DFT results

Formula, Space group, System, Method, Remark, Result, experiment
face-centered cubic gold, -, -, LDA, -, density of states within about 0.2 eV of the Fermi energy 0.280 states/eV per atom; average Fermi velocity 13.46 10⁵ m/s, -
InZn2LaAs, P4/nmm, -, PBE, -, density of states within about 0.2 eV of the Fermi energy 0.383 states/eV per atom, -
Sn2In4Au3, P-3m1, "+2.25% [0001] uniaxial strain, lateral dimensions fixed", PBEsol, -, density of states within about 0.2 eV of the Fermi energy 0.371 states/eV per atom; energy relative to the unstrained structure 4.126 meV atom⁻¹; uniaxial stress σ (positive in tension) 2.378 GPa, -
FeScGe, P-62m, +1% (10-10) biaxial strain, PBE, -, density of states within about 0.2 eV of the Fermi energy 1.001 states/eV per atom; near-EF spin polarization -47.27 %; maximum atom-resolved spin moment 2.090 Bohr magnetons; energy relative to the unstrained structure 1.479 meV atom⁻¹; half-trace of the in-plane stress tensor (compression negative) 1.646 GPa, "FeScGe (P-62m): ordered moment = 0.53 μB (for Fe, at 4 K, by neutron diffraction, on a single crystal)"
Ga2CoRu, Fm-3m, -, WC, doubtful, density of states within about 0.2 eV of the Fermi energy 0.404 states/eV per atom, -
Zr3N2, R3m, -, PBEsol, -, density of states within about 0.2 eV of the Fermi energy 0.724 states/eV per atom, -
SbVSe4, P-6m2, +2% (11-20) biaxial strain, LDA, -, density of states within about 0.2 eV of the Fermi energy 0.435 states/eV per atom; near-EF spin polarization -24.17 %; maximum atom-resolved spin moment 1.175 Bohr magnetons, -
Sn8AuNi, C222, -, LAK, -, density of states within about 0.2 eV of the Fermi energy 0.320 states/eV per atom, -
RuHfN2, P-6m2, -, PBEsol, -, density of states within about 0.2 eV of the Fermi energy 0.665 states/eV per atom; average Fermi velocity 2.822 10⁵ m/s, -
La2RuAlO6, I4/m, +0.75% biaxial strain in the (001) plane, PBE, -, density of states within about 0.2 eV of the Fermi energy 0.419 states/eV per atom; near-EF spin polarization -89.17 %; maximum atom-resolved spin moment 0.753 Bohr magnetons, -
rock-salt scandium(III) nitride, Fm-3m, -1% (001) biaxial strain, PBEsol, -, density of states within about 0.2 eV of the Fermi energy 0.031 states/eV per atom; energy relative to the unstrained structure 3.709 meV atom⁻¹; half-trace of the in-plane stress tensor (compression negative) -5.172 GPa, -
Al2CuRh, P4/mmm, -, r2SCAN, -, density of states within about 0.2 eV of the Fermi energy 0.279 states/eV per atom; average Fermi velocity 7.399 10⁵ m/s, -